We ran r²SCAN on cubic germanium telluride [Fm-3m] and found that its formation energy is 0.00 eV per atom. Experimentally, GeTe (R3m) has a formation enthalpy of -32.64 kJ/mol, or -0.16912 eV/atom (298 K).
We ran HSE on TlMnBr3 [Cmcm] (wavelength: 193) and found that its refractive index at 193 nm on HSE06's bands is 2.40 and its birefringence at 193 nm on HSE06's bands is 0.168.
We ran r²SCAN on the (02-21) surface of BaLaNb2O3N3 [R3] (remark: perhaps lowered by a distortion) and found that its surface energy is 1.17 J/m².
When K2ZnTe2 [Ibam] is calculated with r2SCAN+rVV10, the density is 3.81 g/cm³, the energy above competing phases is -51 meV/atom and the cohesive energy is 2.74 eV/atom.
We ran r²SCAN on the (100) surface of La6Mg23Si [Fm-3m] and found that its surface energy is 0.86 J/m².
We ran SCAN on CaPt6O8 [Pm-3] and found that its density is 12.14 g/cm³ and its states at Fermi level is 0.11 per eV per atom.
We ran linear response in r2SCAN on YZr2N3 [P4/nmm] (spin-orbit: if heavy) and found that its electron-phonon coupling λ is 0.83.
When B2 VRu is calculated with GGA-PBEsol, the volume is 13.1 Å³ per atom. As measured, it has a volume of 13.50 Å³/atom (diffraction).
We ran r²SCAN on Hf2SnO6 [P21/c] and found that its volume is 11.7 Å³ per atom.
We ran r²SCAN on the (0 1 0) surface of TlBaLaSi3O9 [P-1] and found that its surface energy is 0.28 J/m².
We ran r²SCAN on Ni3Ga2Si [P6/mmm] and found that its net magnetic moment is 0.00 μB per atom.
When ordered ScGa0.5Al2.5 [P4/mmm] is calculated with r2SCAN+rVV10, the shear modulus is 78 GPa and the Young's modulus is 184 GPa.
We ran r2SCAN+rVV10 on the (10-11) surface of trifluorosulfonium tetrafluoroborate [P31] (remark: perhaps lowered by a distortion) and found that its surface energy is 0.34 J/m².
We ran r²SCAN on CuScTiBSe2 [P3m1] and found that its formation energy is -0.75 eV per atom.
When Sr17LaCoTi6Ge2O36 [I4mm] is calculated with r²SCAN, the electronic permittivity is 4.58, the lowest optical vibration at Γ is 21 cm⁻¹, the highest vibration at Γ, with the longitudinal shift is 708 cm⁻¹, the static birefringence is 3.03 and the lowest polar vibration is 124 cm⁻¹.
When Y2AsBr2 [R-3m] is calculated with vdW-DF3-opt2, the density is 4.97 g/cm³, the energy above competing phases is 101 meV/atom and the states at Fermi level is 0.49 per eV per atom.
When TmGeO [R-3m] is calculated with r2SCAN with the gap of HSE06, with independent particles, the film's extinction coefficient k at 365 nm is 1.31 and the film's refractive index n at 365 nm is 3.83.
When the (1 1 4) surface of Lu6RhN4 [I4/mmm] is calculated with r²SCAN, the work function is 2.55 eV.
When ordered Ga0.75Al1.25O3 [P1] (elements: metals) is calculated with HSE, the energy of the cheapest swap of two unlike atoms is -0.07 eV.
When KNaCuAsS4 [I-4] is calculated with an optimally tuned hybrid with spin-orbit coupling, the calculated band gap is 2.85 eV.
When ThHf8Se18 [R-3m] is calculated with r2SCAN+rVV10, the volume is 26.2 Å³ per atom.
When SrOs3RhB4 [P-1] is calculated with Meep, on r2SCAN, the wire-grid extinction ratio at 365 nm is 38.3 dB and the wire-grid transmittance at 365 nm is 63 %.
We ran r²SCAN on the (0001) surface of silicon carbide [P63/mmc] and found that its work function is 5.09 eV. When SiC (6H, P63mc) is measured, the work function is 4.5 eV (single crystal, (0001) face).
We ran r2SCAN+rVV10 on KNbTe2 [P31m] and found that its net magnetic moment is 0.00 μB per atom.